DFT results

Calculations on Co₂MnCs₃F₉ in P6₃/mmc with PBE+U yield a volume per atom of 17 Å^3/atom.
Calculations on an ultrathin sheet of ReWTe₄ with GGA-PBEsol yield a near-Fermi-level density of states (DOS, window half-width ≈ 0.2 eV) of 0.339 states/eV per atom.
Calculations on NaLi2Bi3S6 in C2/m (-1.5% biaxial strain in the (010) plane) with GGA-PBE (remark: without LO-TO splitting) yield a highest Γ-point phonon frequency of 257 cm⁻¹.
With non-SCC DFTB (tight binding), we obtain for coesite (silicon dioxide) in C2/c ((001) biaxial strain, ε = +0.75%) a volume per atom of 11 Å^3/atom. In experiments on unstrained SiO2 (C2/c), the volume is 11.45 Å³/atom (diffraction).
Calculations on Hf2GeSiO8 in I-4 with GGA-PBE yield an effective mass of electrons of 1.23 m_e.
Calculations on SnPbK₂I₆ in P4/mmm with GGA-PBE yield a volume per atom of 51 Å^3/atom.
With GGA-PBE, we obtain for θ-CuGa2 in P4/mmm (-2.25% biaxial strain in the (001) plane) a near-Fermi-level density of states (DOS, window half-width ≈ 0.2 eV) of 0.272 states/eV per atom, a mean Fermi speed of 10.83 10⁵ m/s and an average in-plane normal stress (+ tensile, − compressive) of -3.195 GPa.
Calculations on AlInCu₂O₄ in P3̄m1 with r²SCAN yield a K_0 of 158 GPa.
Calculations on Ge₃C in P3m1 with PW91 yield a near-Fermi-level density of states (DOS, window half-width ≈ 0.2 eV) of 0.274 states/eV per atom.
Calculations on magnesium nitride chloride in R3̄m ([112̄0]–[11̄00] shear strain: +3%) with DFT-LDA yield a calculated direct band gap of 2.091 eV.
Calculations on CdCaGeP₂ in P6₃mc with HSE yield a calculated energy band gap of 0.5 eV.
Calculations on LaYGa2O6 in R32 with MACE-MPA-0 (machine-learned potential) (remark: without LO-TO splitting) yield a highest Γ-point phonon frequency of 672 cm⁻¹.
Calculations on Ga₃InAs₃Sb in Cm (+4.5% uniaxial strain parallel to [001]) with r²SCAN yield an E(ε) − E(0) of 14.78 meV/atom and a σ (uniaxial, tension positive) of 4.128 GPa.
Calculations on SiPb in P6₃/mmc with GGA-PBE yield a calculated energy band gap of 0.0 eV.
Calculations on niobium disulphide in P3̄m1 (pressure: 8 GPa) with SCAN yield a near-Fermi-level density of states (DOS, window half-width ≈ 0.2 eV) of 0.427 states/eV per atom and a mean Fermi speed of 6.000 10⁵ m/s.
Calculations on alpha-quartz-type GaAsO4 in P3121 (-2.4% uniaxial strain along [11-20]) with HSE06@PBE yield a calculated energy band gap of 5.1 eV.
Calculations on Co3S4 in Fd-3m with GGA-PBEsol yield a volume per atom of 14 Å^3/atom. When Co3S4 (Fd-3m) is measured, the volume is 14.84 Å³/atom (diffraction).
With GGA-PBE, we obtain for Al₂ZnNiZr₂ in C2/m ((001) biaxial strain, ε = -2%) a volume per atom of 17 Å^3/atom.
Calculations on TiMoSeS in P3m1 (-1.5% uniaxial strain along [11-20]) with GGA-PBEsol yield a lattice parameter along the a axis of 3.257 Å, a lattice parameter c of 6.626 Å, a calculated density of 7.019 g/cm³, a ⟨d_NN⟩ of 2.453 Å, a shortest bond length from Mo to its first coordination sphere of 2.435 Å and a longest Mo bond length in the first coordination shell of 2.606 Å.
Calculations on Sn₅Si₃ in P3m1 with GGA-PBE yield a near-Fermi-level density of states (DOS, window half-width ≈ 0.2 eV) of 0.142 states/eV per atom.
With GGA-PBEsol, we obtain for Cs₂ClBr in P4/mmm a static dielectric constant of 8.
Calculations on Nb₂HfPb₃O₉ in Cmmm (+1% biaxial strain in (001), no Poisson relaxation) with r²SCAN yield a ⟨d_NN⟩ of 2.208 Å, a shortest bond length from Nb to its first coordination sphere of 2.023 Å and a longest Nb bond length in the first coordination shell of 2.070 Å.
With GGA-PBE, we obtain for Ni₃PtSi₄ in Pmc2₁ a ΔE_f of -0.5 eV atom⁻¹.
Calculations on Cs2S3 in Cmc21 (+2% biaxial strain in the (010) plane, other dimensions held) with DFT-LDA yield a calculated direct band gap of 1.246 eV.
With GGA-PBE, we obtain for MoWS₄ in P6̄m2 (+2% biaxial strain in (0001), no Poisson relaxation) a calculated direct band gap of 1.335 eV. Experiment gives unstrained Mo0.5W0.5S2 (alloy, P63/mmc) a smallest direct gap of 1.86 eV (300 K, A exciton transition energy, exciton binding not added).
Calculations on FeCo in R3̄m with GGA-PBE yield a net spin moment of 1.9 μB/atom. In experiments on FeCo (phase not stated), the saturation moment per atom is 2.4 μB (293 K).
Calculations on Ni₃CoHf₂Si₄ in C222 with GGA-PBE yield a lattice parameter along the a axis of 5.293 Å, a b-axis length of 9.695 Å, a lattice parameter c of 5.294 Å, a calculated density of 8.609 g/cm³, a ⟨d_NN⟩ of 2.381 Å and a shortest bond length from Ni to its first coordination sphere of 2.260 Å.
With GGA-PBE, we obtain for alpha-caesium lead iodide in Pm3̄m a ΔE_f of -1.1 eV atom⁻¹. Experimentally, CsPbI3 (Pnma) has a formation enthalpy of -538.9 kJ/mol, or -1.117 eV/atom (solution calorimetry in DMSO).
With GGA-PBEsol, we obtain for Cr6GaAl in Pm-3 (on the lattice of Mo6GaAl) (remark: doubtful) a calculated energy band gap of 0.0 eV.
With PBE+U, we obtain for IrZnCoO₄ in P4₁22 a net spin moment of 0.3 μB/atom.
Calculations on RuVSr₃O₇ in I4mm with r²SCAN yield a net spin moment of 0.0 μB/atom.
Calculations on NbPI in P6̄m2 (pressure: 0.5 GPa) with DFT-LDA yield a near-Fermi-level density of states (DOS, window half-width ≈ 0.2 eV) of 0.892 states/eV per atom.